{"formula": "AlGaN2", "sg": "R-3m, No. 166", "case": "+0.8% [11-20] uniaxial strain", "xc": "PET-OMat-S (machine-learned potential)", "volume per atom [Å³/atom]": 9.1}
{"formula": "Mg3Ba3AsP2H3", "sg": "R3, No. 146", "xc": "MACE-MPA-0 (machine-learned potential)", "volume per atom [Å³/atom]": 21.6}
{"formula": "GaInSe2", "sg": "P3m1, No. 156", "case": "pressure: 2 GPa", "xc": "PET-MAD-S 1.6+D3(BJ) (machine-learned potential)", "volume per atom [Å³/atom]": 25.3}
{"formula": "ScKS2", "sg": "R-3m, No. 166", "xc": "PET-OMAD-S (machine-learned potential)", "volume per atom [Å³/atom]": 22.2, "experiment": "volume 22.76 Å³/atom (292 K, diffraction)"}
{"formula": "Cs2O8IBr", "sg": "I-4m2", "xc": "HSE06", "volume per atom [Å³/atom]": 22.3}
{"formula": "B7N4P3", "sg": "I-4m2, No. 119", "case": "pressure: 3 GPa", "xc": "PET-OMAD-S (machine-learned potential)", "volume per atom [Å³/atom]": 8.0}
{"formula": "aluminium nitride", "sg": "F-43m, No. 216", "case": "pressure: 16 GPa", "xc": "vdW-DF2", "volume per atom [Å³/atom]": 10.1, "experiment": "AlN (P63mc) at ambient pressure: volume 10.43 Å³/atom (diffraction)"}
{"formula": "MgHgS2", "sg": "C2/m", "xc": "PET-MAD-S 1.6 (machine-learned potential)", "volume per atom [Å³/atom]": 22.7}
{"formula": "Li2HfO3", "sg": "Cmmm", "xc": "TPSS", "volume per atom [Å³/atom]": 10.6}
{"formula": "AlCuLa2", "sg": "Pmm2, No. 25", "xc": "PET-OMat-S (machine-learned potential)", "volume per atom [Å³/atom]": 25.2}
{"formula": "Hf2SiC", "sg": "P63/mmc", "xc": "HSE06", "volume per atom [Å³/atom]": 15.5}
{"formula": "ZnCd3Se3Te", "sg": "Cm, No. 8", "case": "-0.75% [100] uniaxial strain", "xc": "PBEsol", "volume per atom [Å³/atom]": 28.0}